Crystal & Space group & Method & Result & experiment \\
\hline
β-HfB$_2$O$_5$ & - & optB88-vdW & compression modulus 230 GPa & bulk modulus = 223 GPa (single crystal, synchrotron single-crystal X-ray diffraction in a diamond anvil cell) \\
Ti5Si3 & P63/mcm & r2SCAN+D3 & compression modulus 154 GPa & bulk modulus = 140 GPa (single crystal, Hill average of elastic constants measured by resonance) \\
Cs$_2$Ag$_2$TiS$_4$ & P4$_2$/mcm, #132 & r2SCAN+D4 & mean atomic volume 27.6 Å³/atom & volume = 27.35 Å³/atom (153 K, diffraction) \\
monoclinic strontium aluminate & - & revPBE+D3 & mean atomic volume 13.8 Å³/atom & volume = 13.71 Å³/atom (diffraction) \\